Simulation summary

[DFT (PBEsol)] FeIn2S4 [Fd-3m], magnetic moments reversed on every other (001) plane: density = 4.760 g/cm³, mean distance to the nearest neighbour = 2.376 Å [experiment: FeIn2S4 (indite, Fd-3m): density 4.59 g/cm³ (given as specific gravity)]
[optB88-vdW] 3R-MoSSe [R3m], biaxially strained by -1% in the (0001) plane (remark: without LO-TO splitting): highest zone-center phonon frequency = 424 cm⁻¹ [experiment: MoSSe (P3m1): highest zone-centre phonon 442 cm⁻¹ (film, 1 layer, 10 K, Raman)]